DFT results

BAl3N3P (space group Amm2) by PET-OMat-S (machine-learned potential) -> volume 11.3 Å^3/atom
Hf2TiMoN4 (space group P2/m) by HSE03 -> volume 10.6 Å^3/atom
Mg3ZnO4 (space group P3m1) by r²SCAN -> volume 11.8 Å^3/atom
La2AuZn3 (space group Pmm2) by MACE-MPA-0 (machine-learned potential) -> volume 23.5 Å^3/atom
Sc4Ir (space group P-1) by PET-OMat-S (machine-learned potential) -> volume 21.6 Å^3/atom
Mg4STe3 (space group Amm2) by HISS -> volume 30.5 Å^3/atom
rock-salt InSe (space group Fm-3m) by HSE06 -> volume 25.1 Å^3/atom
Ba2ZnWSe6 (space group Fm-3m) by PET-MAD-S 1.6 (machine-learned potential) -> volume 26.0 Å^3/atom
TaNbPd (space group P4/nmm) by LDA -> volume 16.2 Å^3/atom
KLu2NbO6 (space group C2/m) by BEEF-vdW -> volume 14.0 Å^3/atom
CsCaP (space group P4/nmm), 2 GPa by r2SCAN+D3(BJ)-ATM+SOC -> volume 32.0 Å^3/atom
WMoSn (space group I4/mmm) by PBEsol -> volume 18.4 Å^3/atom
Ir2Si (space group Fm-3m) by LDA -> volume 14.4 Å^3/atom
Hf3Zr2S6Se4 (space group P3m1) by r2SCAN+D3(BJ) -> volume 23.6 Å^3/atom
PbSn2ZnSe3S (space group Cm) by PBEsol0+SOC -> volume 26.7 Å^3/atom
half-Heusler TiPdGe, -1.5% biaxial strain parallel to (110) by vdW-DF-C09 -> volume 16.8 Å^3/atom; vs lab value: unstrained TiPdGe (P-62m): volume = 15.52 Å³/atom (293 K, diffraction)
ZnCN2 (space group R-3m) by PBEsol -> volume 10.4 Å^3/atom; vs lab value: ZnCN2 (I-42d): volume = 13.16 Å³/atom (293 K, diffraction)
Mg4Pd2SnGe (space group P-6m2) by PET-MAD-S 1.6 (machine-learned potential) -> volume 19.0 Å^3/atom
HfZrZnIn (space group I4/mmm), 5 GPa by HSE06 -> volume 19.1 Å^3/atom
RbHSe (space group P2_1/m) by HSE06 -> volume 30.1 Å^3/atom
SrAlInSnO6 (space group R3) by HSE06 -> volume 12.1 Å^3/atom
MgZrAuAg (space group F-43m) by optB86b-vdW -> volume 18.6 Å^3/atom
Nb4VCrC2N4 (space group Cm), -1.5% biaxial strain parallel to (100) by PET-OMAD-S (machine-learned potential) -> volume 9.9 Å^3/atom
CdAl4Sb4Te (space group R3m) by HSE06 -> volume 30.4 Å^3/atom
La4NiPt3Si4 (space group C2) by r²SCAN -> volume 21.8 Å^3/atom
Se (space group Cmcm) by PET-OMat-S+D3(BJ) (machine-learned potential) (remark: doubtful: it relaxed to a cell whose proportions differ from the given one's by over 8%) -> volume 27.6 Å^3/atom; vs lab value: Se (P21/c): volume = 29.81 Å³/atom (299 K, diffraction)
Nb2WMo (space group P4/mmm) by OFR2 -> volume 16.5 Å^3/atom
CsOsF6 (space group R-3m) by WC -> volume 18.9 Å^3/atom
NaSc2BiO6 (space group R3), 8 GPa by r²SCAN -> volume 12.0 Å^3/atom
PbHfO3 (space group R3m) by r²SCAN -> volume 14.2 Å^3/atom; vs lab value: PbHfO3 (Pbam): volume = 13.97 Å³/atom (diffraction)
LiSeO3F (space group C2/m) by rVV10 -> volume 13.8 Å^3/atom
HfVF6 (space group Fm-3m) by HSE06 -> volume 17.0 Å^3/atom; vs lab value: volume = 16.25 Å³/atom (diffraction)